1. LiInSe2 (space group Pna21): DD-RSH-CAM calculated electronic band gap from the dielectric-dependent range-separated hybrid DD-RSH-CAM 3.30 eV; vs lab value: band gap 2.86 eV
2. BiCl5Hg4S2 (space group P21): DD-RSH-CAM calculated electronic band gap from the dielectric-dependent range-separated hybrid DD-RSH-CAM 3.80 eV; vs lab value: band gap 2.52 eV (powder, diffuse reflectance)
3. diopside (CaMgO6Si2) (space group C2/c): DD-RSH-CAM calculated electronic band gap from the dielectric-dependent range-separated hybrid DD-RSH-CAM 9.26 eV
4. corundum (Al2O3): DD-RSH-CAM calculated electronic band gap from the dielectric-dependent range-separated hybrid DD-RSH-CAM 10.12 eV; vs lab value: band gap 8.8 eV (α, direct)